First-principles data

formula, space group, system, theory, remark, result, experiment
L12 Ir3Ta, "Pm-3m, cubic", -, PET-OMat-S (machine-learned potential), -, volume 15.1 Å³ per atom, volume = 14.67 Å³/atom (diffraction)
rhombohedral Al3GaAs3Sb, "R3m, rhombohedral", -, PBEsol, -, elastic constant C33 130.6 GPa; elastic constant C44 31.36 GPa; Poisson's ratio (Hill average) 0.265; Vickers hardness (empirical estimate) 5.466 GPa; longitudinal speed of sound in a polycrystal 5.178 km/s; transverse speed of sound in a polycrystal 2.926 km/s, -
tetragonal HgCdCl4, "P-4m2, tetragonal", -, PBE+D3(BJ), without LO-TO splitting, highest zone-center phonon frequency 261 cm⁻¹, -
MoReS3Se, -, "sheet, +0.5% biaxial strain in its plane", PBEsol, -, "density of states within about 0.2 eV of the Fermi level 0.575 states/eV per atom; energy relative to the unstrained cell 0.573 meV/atom; mean in-plane stress, positive in tension 0.596 N/m", -
rhombohedral YOF, "R-3m, rhombohedral", -, mBJ, -, mean electron effective mass 1.40 electron masses, -
cubic Pb2MgTeO6, "Fm-3m, cubic", "+1.5% biaxial strain in the (001) plane, other dimensions held", PBEsol, -, calculated band gap 2.34 eV, -
hexagonal Ga2Ni7Ge2, "P-6m2, hexagonal", -, PBE, -, net magnetic moment 0.00 μB per atom, -
orthorhombic Cu3Co, "Cmmm, orthorhombic", -, PET-OMat-S (machine-learned potential), -, volume 11.6 Å³ per atom, -